We ran GGA-PBEsol on the (110) NiTiGe half-Heusler surface (5.9 Å film) and found that its surface energy is 2.44 J/m².

We ran LDA on the (11-20) surface of BeCdSSe (P3m1) (17.1 Å film) and found that its electron affinity is 4.07 eV.

When the (110) zircon-type CeSiO4 surface (4.9 Å film) is calculated with HSE06, the calculated smallest direct gap is 3.378 eV.

We ran r2SCAN+rVV10 on the Co_Ni defect in intermetallic Nb3Ni (No. 223) (1 in 8) and found that its substitution energy is 0.25 eV.

When BSe (Fmm2) is calculated with HSE06+D3, the calculated smallest direct gap is 4.047 eV and the hole mass (harmonic mean over directions) is 0.691 m_e.

We ran HSE06 on Fe substituting for Bi (7-fold site) in BiNbO4 (P-1) (1 in 4) and found that its calculated widest gap near the Fermi level is 3.264 eV, its calculated gap between filled and empty levels is 3.264 eV, its net spin moment of the cell is 5 μB and its largest spin moment on one atom is 4.081 μB. Experimentally, BiNbO4 (P-1) has an optical gap of 3.36 eV (at an unstated temperature, by diffuse reflectance, on a polycrystal).

We ran GGA-PBEsol on the (001) intermetallic FePt2Ni6 surface (No. 12) (14.4 Å film) and found that its net moment is 0.83 μB per atom.

When the V_K^× defect in potassium ruthenium bromide K2RuBr6 (No. 12) (36-atom cell, from the pure elements) is calculated with MACE-MPA-0 (machine-learned potential), the defect formation energy is 3.73 eV.

We ran HISS on the Si_C defect (next to 1 Hf and 5 Ti) in hafnium titanium carbide Hf2Ti3C4 (No. 12) (1 in 12) and found that its density of states within about 0.4 eV of the Fermi level is 0.211 states/eV per atom.

When the bismuth gallium oxide BiGaO3 (No. 8) is calculated with HLE17, the mean electron mass is 0.47 electron masses.

When the Ni_In defect in TlSe-type In0.5Ga0.5Te (1 in 8) is calculated with MACE-MPA-0 (machine-learned potential) (remark: doubtful: the cell's symmetry or starting geometry may have kept it from a lower structure), the substitution energy is 2.72 eV.

We ran GGA-PBEsol on a (11-20) film of magnesium hafnium arsenide MgHfAs2 (about 8 Å thick (on the ordered crystal's own axes), with P for the outermost As) and found that its mean distance to the nearest neighbour is 2.537 Å, its height between the outermost atoms is 5.946 Å and its distance from a replaced site to the nearest atom of the rest of the film is 2.510 Å.